Calculated properties

We ran PBEsol on orthorhombic Ag₂PbGeS₄ [No. 40] and found that its volumetric mass density is 5.369 g/cm³, its average distance from each atom to its closest neighbor is 2.348 Å, its lattice parameter a is 7.511 Å, its unit cell dimension b is 7.375 Å and its c is 13.93 Å.
When orthorhombic RbNaLi₂O₂ [No. 31] (+2.4% axial strain in the [001] direction) is calculated with PBE0@PBE, the calculated electronic band gap is 3.77 eV.
When orthorhombic ScInGaN₃ [No. 44] is calculated with PBEsol, the static dielectric constant κ is 12.4.
We ran PBEsol on TaMoN2 [P-6] and found that its heat of formation is -0.92 eV per atom.
When cubic niobium carbide (NbC) [No. 216] (pressurized to 10 GPa) is calculated with PBE, the volume per atom is 13.5 Å3/atom. In the lab, NbC (Fm-3m) at ambient pressure shows a volume of 11.16 Å³/atom (diffraction).
We ran PBEsol on AlAsO4 [I-4] (+1.6% biaxial strain in the (001) plane) and found that its me* is 0.60 m_e.
When rhombohedral AgZrS₂ [No. 160] is calculated with r2SCAN, the average DOS within approximately ±0.2 eV of the Fermi level is 0.392 states/eV per atom and the average Fermi velocity is 4.781 10⁵ m/s.
When hexagonal LuPdGe [No. 186] is calculated with PBE, the volumetric mass density is 10.18 g/cm³, the average distance from each atom to its closest neighbor is 2.689 Å, the lattice parameter a is 4.379 Å, the c is 6.955 Å and the mean distance between the palladium site and the 7 closest atoms is 2.788 Å.
We ran PBEsol on beta-quartz germanium dioxide and found that its volume per atom is 16.4 Å3/atom. Experimentally, GeO2 (P42/mnm) has a volume of 9.26 Å³/atom (diffraction).
When cubic GeTiO₃ is calculated with AM05 (remark: doubtful), the harmonic average of the effective mass of holes over crystal directions is 1.478 m_e.
When Al4As3Sb [Amm2] is calculated with PBEsol (remark: doubtful), the volume per atom is 24.5 Å3/atom.
We ran PBEsol on tetragonal FeGa₂Te₄ [No. 111] (biaxially strained by +1% in the (001) plane) (remark: not the ground state) and found that its lattice parameter a is 5.909 Å, its c is 5.892 Å, its volumetric mass density is 5.696 g/cm³, its average distance from each atom to its closest neighbor is 2.585 Å, its shortest Fe–neighbor distance in the first coordination shell is 2.558 Å and its maximum first-shell Fe–neighbour separation r_max is 2.558 Å.